DFT results

When Li4BiInO6 [C2] is calculated with a fit to the RPA's screening (on r2SCAN's bands), the inverse range of the screening is 1.38 Å⁻¹.
When Co3Sn7 [Im-3m, No. 229] (temperature: 300) is calculated with r2SCAN (remark: without scattering by electrons; metallic, and in good metals electrons carry most of the heat; the lattice part leaves out scattering by electrons, so may be too high), the lattice thermal conductivity in its best direction at 300 K by the Boltzmann equation in r2SCAN is 2.18 W/(m K), the mean lattice thermal conductivity with one isotope of each element at 300 K by the Boltzmann equation in r2SCAN is 2.20 W/(m K), the lattice thermal conductivity along a at 300 K by the Boltzmann equation in r2SCAN is 2.18 W/(m K), the lattice thermal conductivity along b at 300 K by the Boltzmann equation in r2SCAN is 2.18 W/(m K) and the lattice thermal conductivity along c at 300 K by the Boltzmann equation in r2SCAN is 2.18 W/(m K).
We ran r2SCAN+rVV10 on Hg2TeO4 [C2/c, No. 15] and found that its net magnetic moment is 0.00 μB/atom.
When Ga3AlN4 [Pm] (temperature: 300) is calculated with PBEsol, the lattice thermal conductivity along c at 300 K by the Boltzmann equation in PBEsol is 125.99 W/(m K).
When ZnAl2Te4 [I-4] is calculated with r2SCANh, the formation energy is -0.62 eV/atom.
We ran r2SCAN+DMFT at 600 K with a fixed double counting, paramagnetic, with an assumed rate for phonons on antiperovskite Mn3CuN [Pm-3m] and found that its resistivity at 600 K by DMFT is 224 μΩ cm and its Seebeck coefficient at 600 K by DMFT is -1.1 μV/K.
When monoclinic dirubidium molybdate is calculated with r2SCANh (remark: without LO-TO splitting), the highest zone-center phonon frequency is 925 cm-1.
When Mg2IrSn [F-43m, No. 216] is calculated with r2SCAN, for the best-conducting or the mean polarisation (remark: above a zero of ε1 at 1.55 eV that is too damped to count), the energy of the lowest plasmon for the best-conducting or the mean polarisation is 16.38 eV.
When MgCd2Se3 [Imm2, No. 44] is calculated with r2SCAN+rVV10, the lattice thermal conductivity along a at 300 K by the Boltzmann equation in r2SCAN is 5.58 W/(m K), the lattice thermal conductivity along b at 300 K by the Boltzmann equation in r2SCAN is 4.21 W/(m K), the lattice thermal conductivity along c at 300 K by the Boltzmann equation in r2SCAN is 4.92 W/(m K), the free path beyond which half of the heat is carried at 300 K by the Boltzmann equation in r2SCAN is 115.9 nm, the mean lattice thermal conductivity with one isotope of each element at 300 K by the Boltzmann equation in r2SCAN is 5.00 W/(m K) and the share of the heat-carrying phonons' scattering that is by four-phonon collisions at 300 K by the Boltzmann equation in r2SCAN is 21.8 %.
We ran the Bethe-Salpeter equation for an X-ray absorption spectrum (on r2SCAN's bands) on benitoite-type BaSi4O9 (remark: at one of O's 2 sites) and found that its cross-section at the first peak of the O K edge by the Bethe-Salpeter equation is 1.39 Mb.
When the (13-1) surface of Tl2Mn3S6 [C2/m] is calculated with r2SCAN, the surface energy is 0.32 J/m2.
We ran r2SCAN+U on ilmenite-type manganese metastannate [R-3, No. 148] and found that its formation energy is -1.98 eV/atom.
We ran Boltzmann equation in r2SCAN+rVV10 on Cd2Sn2AsP3 [C2] and found that its share of the lattice thermal conductivity that is tunnelling between modes at 300 K by the Boltzmann equation in r2SCAN is 0.44 %, its ratio of the best direction's lattice thermal conductivity to the worst's at 300 K by the Boltzmann equation in r2SCAN is 1.15, its lattice thermal conductivity in its worst direction at 300 K by the Boltzmann equation in r2SCAN is 11.12 W/(m K), its mean width of the phonons, as a share of their frequency, at 300 K by the Boltzmann equation in r2SCAN is 0.87 % and its mean lattice thermal conductivity at 300 K by the Boltzmann equation in r2SCAN is 12.02 W/(m K).
When Cs5AgTi6Se27 [P31c, No. 159] is calculated with HSE06, the calculated band gap is 1.31 eV.
When the Nb3GaN(130) surface [Cmcm, No. 63] is calculated with r2SCAN, the surface energy is 1.76 J/m2.
When AuGeTe [Pmn2_1, No. 31] is calculated with Ziman's formula (on r2SCAN's electron-phonon coupling, with PBEsol's spin-orbit correction), the rise of the phonon-limited resistivity with temperature at 300 K in r2SCAN, with any correction for spin-orbit coupling is 0.345 % per K.
When the (001) surface of SmOCl [P4/nmm] is calculated with r2SCAN, the surface energy is 0.24 J/m2.
We ran HSEsol on Cd2ZnSe3 [Imm2, No. 44] and found that its volume is 25.9 Å³/atom.
When a (101)-oriented surface of iodotrifluoromethane (CIF3) [Cmce, No. 64] is calculated with r2SCAN+rVV10, the surface energy is 0.10 J/m2.
We ran HSE06 on Na2Ni3O5 [P-1, No. 2] and found that its calculated least direct gap is 1.88 eV, its density is 5.26 g/cm³ and its energy above competing phases is 52 meV/atom.
We ran G₀W₀@r2SCAN on MoOs3 [P6_3/mmc, No. 194] and found that its lifetime of electrons at 2 eV by G0W0 is 11.6 fs, its inelastic mean free path of electrons at 2 eV by G0W0 is 6.1 nm, its inelastic mean free path of electrons at 5 eV by G0W0 is 1.8 nm, its lifetime of holes at 2 eV by G0W0 is 7.0 fs and its inelastic mean free path of holes at 2 eV by G0W0 is 2.5 nm.
We ran r2SCAN on Ti2NbBi [P4/mmm] and found that its calculated band gap is 0.00 eV.
When Li2MnSnSe4 [Pc, No. 7] is calculated with r2SCAN, the largest longitudinal piezoelectric stress coefficient is 0.21 C/m², the largest longitudinal piezoelectric strain coefficient is 5.9 pC/N, the largest piezoelectric shear coefficient is 9.0 pC/N, the hydrostatic piezoelectric coefficient is 0.7 pC/N and the largest transverse coefficient e31,f of a clamped film is 0.20 C/m².
We ran r2SCAN on the Ho2Ni5B4(001) surface [C2/m, No. 12] (non-spin-polarized) and found that its work function is 2.84 eV.
We ran PBEsol, with HSE06's band energies on Cd2SnGeP4 [I-4, No. 82] and found that its acoustic phonons' share of the electrons' resistance, to the nearest 5% is 0.00 %, its momentum relaxation time of electrons is 250 fs, its electron mobility from full matrix elements, along the best axis is 4300 cm²/(V s), its size of the Seebeck coefficient with 10¹⁸ electrons per cm³, by that model is 170 μV/K, its electrons' density-of-states mass on HSE06's bands is 0.10 mₑ and its electron mobility in the basal plane, where the crystal is tetragonal, trigonal or hexagonal is 3900 cm²/(V s).
We ran r2SCAN on Sc5Se4S [R-3m, No. 166] (spin-orbit: if heavy) and found that its phonon-limited resistivity at 300 K along the best direction in r2SCAN, with any correction for spin-orbit coupling is 57.54 μΩ cm, its ratio of the highest to the lowest resistivity by direction in r2SCAN, with any correction for spin-orbit coupling is 1.48, its phonon-limited resistivity at 77 K by Ziman's formula in r2SCAN, with any correction for spin-orbit coupling is 11.93 μΩ cm, its rise of the phonon-limited resistivity with temperature at 300 K in r2SCAN, with any correction for spin-orbit coupling is 0.352 % per K, its Drude lifetime of the electrons at 300 K in r2SCAN, with any correction for spin-orbit coupling is 3.7 fs and its plasma energy in r2SCAN, with any correction for spin-orbit coupling is 4.51 eV.
We ran HSE06 on clinopyroxene magnesium metagermanate [C2/c, No. 15] and found that its calculated least direct gap is 4.75 eV. Experimentally, MgGeO3 (Pbca) has an optical gap of 5.68 eV (polycrystal, 295 K, diffuse reflectance).
When Cu2MgSiTe4 [I-42m, No. 121] is calculated with HSEsol, the formation energy is -0.40 eV/atom.
We ran r2SCAN, from the Fermi surface on Y2AlSi2 [Immm, No. 71] and found that its mean plasma frequency is 4.01 eV.
We ran r2SCAN+rVV10 on AgAlSiSe4 [I-4, No. 82] and found that its lattice thermal conductivity along a at 300 K by the Boltzmann equation in r2SCAN is 1.92 W/(m K), its lattice thermal conductivity along b at 300 K by the Boltzmann equation in r2SCAN is 1.92 W/(m K), its lattice thermal conductivity along c at 300 K by the Boltzmann equation in r2SCAN is 1.89 W/(m K), its free path beyond which half of the heat is carried at 300 K by the Boltzmann equation in r2SCAN is 70.9 nm, its mean lattice thermal conductivity with one isotope of each element at 300 K by the Boltzmann equation in r2SCAN is 1.93 W/(m K) and its share of the heat-carrying phonons' scattering that is by four-phonon collisions at 300 K by the Boltzmann equation in r2SCAN is 14.7 %.
When Ca2ZnN2 [I4/mmm, No. 139] is calculated with r2SCAN, the lattice thermal conductivity in its best direction at 300 K by the Boltzmann equation in r2SCAN is 14.93 W/(m K) and the rise in the lattice thermal conductivity in r2SCAN at 300 K with one isotope of each element is 7.1 %.
When the MgZnTeSe(10-10) surface [P3m1, No. 156] is calculated with r2SCAN, the surface energy is 0.38 J/m2.